At the r2SCAN+U level, MnFe2VSb(PO4)6 (R3) shows a V/N of 13 Å^3/atom.
According to DFT-HSE06, Be2ZnH6 (Ibam) has a V/N of 9 Å^3/atom.
According to r2SCAN+rVV10, Na17CaMg18RhBi17 (P4mm) has a V/N of 28 Å^3/atom.
At the r2SCAN+rVV10 level, MgUO2Cl4 (C2/m) shows a V/N of 22 Å^3/atom.
According to DFT-r2SCAN, VWNiPt3 (Pmmn) has a V/N of 14 Å^3/atom.
According to DFT-r2SCAN, MgNiGa2 (Cmcm) has a V/N of 15 Å^3/atom.
According to DFT-r2SCAN, Mn3Zn2N (P4132) has a V/N of 12 Å^3/atom.
At the HSE06+D3 level, BiScO4 (P4/nbm) shows a V/N of 11 Å^3/atom.
At the DFT-r2SCAN level, Bi6As10O23 (P1) shows a V/N of 16 Å^3/atom.
According to r2SCAN+U, Ba6CaNi2W3O18 (P-3m1) has a V/N of 14 Å^3/atom.
At the DFT-r2SCAN level, Zn2AlSiPSe4 (I-4) shows a V/N of 23 Å^3/atom.
At the DFT-PBEsol level, Sr3NiCu2 (Cmcm) shows a V/N of 26 Å^3/atom.
According to DFT-r2SCAN, V5Mn4Fe2 (I4/mmm) has a V/N of 13 Å^3/atom.
At the DFT-r2SCAN level, yttrium molybdate (C2/c) shows a V/N of 13 Å^3/atom. Experimentally, Y2Mo3O12 (P-421m) has a volume of 16.54 Å³/atom (293 K, diffraction).
At the r2SCAN+rVV10 level, AuGa6Br6Cl5 (P1) shows a V/N of 29 Å^3/atom.
According to DFT-r2SCAN, BaAcCu4 (C2/m) has a V/N of 24 Å^3/atom.
According to DFT-r2SCAN, monoclinic cobalt diantimonide (P21/c) has a V/N of 20 Å^3/atom.
According to DFT-PBEsol, Y3Sc2Ga3O12 (Ia-3d) has a V/N of 12 Å^3/atom.
At the r2SCAN+rVV10 level, Y3GeTe2 (Immm) shows a V/N of 28 Å^3/atom.
According to DFT-r2SCAN, Zr5H4S2 (I4/mmm) has a V/N of 14 Å^3/atom.
According to r2SCAN+rVV10, Re2OsGeAs6 (I4/mmm) has a V/N of 17 Å^3/atom.
According to DFT-r2SCAN, BeGeAsP (Cc) has a V/N of 19 Å^3/atom.
At the DFT-r2SCAN level, Mn4TiN5 (I4/m) shows a V/N of 9 Å^3/atom.
According to DFT-HSE06, lanthanum(III) tungstate (P-421m) has a V/N of 19 Å^3/atom.